Compound	Space group	System	Functional	Remark	Result	experimental value
Cu₂ZnIn₂Se₃S₂	Cm	-	evGW0@r2SCAN	-	theoretical direct gap E_g,dir 0.587 eV	-
ordered In₀.₈Al₀.₂P	I4̄	-	r2SCAN+D3(BJ)+SOC	-	theoretical direct gap E_g,dir 1.514 eV	In0.8Al0.2P (P63mc): band gap = 1.8 eV (nanostructure, 300 K, broad cathodoluminescence peak assigned to the shell)
AuCuSb	F4̄3m	at the lattice parameters of AuSnSb	PET-OMat-S (machine-learned potential)	-	lowest zone-center optical phonon frequency (negative if imaginary) -68.96 1/cm	-
La2GaAl2Ge	P-6m2	+0.5% biaxial strain in the (0001) plane	DFT (r2SCAN)	-	unit-cell edge length a 4.341 angstrom; length of lattice vector c 8.926 angstrom; crystallographic density D_x 5.405 g cm⁻³; avg. NN distance r_NN 2.789 angstrom; minimum first-shell coordination distance d_min of Ga 2.506 angstrom; distance from Ga to its farthest first-shell neighbor 2.506 angstrom	-
Zn6Se5S	P31m	-	DFT (r2SCAN)	-	formation enthalpy -0.86 eV atom⁻¹	-
NaHSe (sodium hydroselenide)	I4mm	-	TM	-	theoretical E_g 2.23 eV	-
spinel magnesium scandium selenide	Fd3̄m	-	DFT (PBEsol)	-	volume per atom 24.4 Å3/atom	-
NH₄At	Imm2	-	DFT (r2SCAN)	doubtful: two programs disagree under PBEsol	length of lattice vector c 5.169 angstrom	-
In₆AlAs₆Sb	R3m	-	DFT (r2SCAN)	-	bulk modulus B_0 57 GPa	-
AgNa2YCl6	R3	-	TASK	-	theoretical E_g 4.92 eV	-
Mg₂GeO₄ (magnesium orthogermanate)	Fddd	-	DFT (r2SCAN)	-	electron band mass 0.35 m_0	-
Na₂CdI₄	I4̄2m	-	PET-OMat-S (machine-learned potential)	-	volume per atom 49.6 Å3/atom	-
ZrRuNiGa	F-43m	-	DFT (PBEsol)	-	lowest zone-center optical phonon frequency (negative if imaginary) 163.8 1/cm	-
In₃AlPAs₃	Pmm2	-	hybrid DFT (HSE06)	-	distance from P to its farthest first-shell neighbor 2.573 angstrom	-
Si₃Ge₂Sn	I4̄m2	uniaxial strain ε = -1.2% along [001]	PBEsol on HSE06 bands+SOC	-	isotropically averaged hole mobility (T = 300 K) 3610 cm2/V·s; hole mobility parallel to the applied stress at room temperature 3316 cm2/V·s; average μ_h normal to the stress axis at room temperature 3757 cm2/V·s	-
Cr₄AlInB₄	C2/m	-	DFT (PBEsol)	-	formation enthalpy -0.32 eV atom⁻¹	-
LaZnGa₂	P4/mmm	-	SevenNet-0 (machine-learned potential)	without LO-TO splitting	highest-frequency Γ mode without LO–TO splitting 130 1/cm	-
LiLaYC3O9F	P3m1	-	vdW-DF2	doubtful: the cell and its end members may not have kept one structure	alloy formation enthalpy from the P6̄m2 parent compounds LiLa₂C₃O₉F and LiY₂C₃O₉F 3.885 meV per atom	-
LiRuF₆	R3̄	-	DFT (r2SCAN)	-	lowest zone-center optical phonon frequency (negative if imaginary) 102.6 1/cm	-
ordered Ge₁.₅Si₁.₅C	R3m	-	BEEF-vdW	-	volume per atom 16.5 Å3/atom	-
AgPtCuAl	Pmmm	-	SevenNet-l3i5 (machine-learned potential)	-	arithmetic mean of the Voigt and Reuss shear moduli 39.99 GPa; polycrystalline Young's modulus (Hill) 110.4 GPa; Poisson's ratio (Voigt–Reuss–Hill average) 0.380; longitudinal acoustic velocity (polycrystalline average) 4.319 km/s; v_t (polycrystal) 1.901 km/s; Debye characteristic temperature from elastic data 260.5 K	-
CaTiF6	Fm-3m	-	HSE06+BSE	-	binding energy of the lowest zero-momentum exciton 3.801 eV; excitation energy of the lowest-lying bright excitonic state 4.510 eV; 589 nm refractive index with excitonic contributions included 1.561	-
Ag₃AsO₄ (silver orthoarsenate)	P4̄3n	-	DFT (PBEsol)	-	volume per atom 14.1 Å3/atom	volume = 14.31 Å³/atom (diffraction)
Nb₆InSn	Pm3̄	-	DFT (PBEsol)	-	lowest zone-center optical phonon frequency (negative if imaginary) 39.44 1/cm	-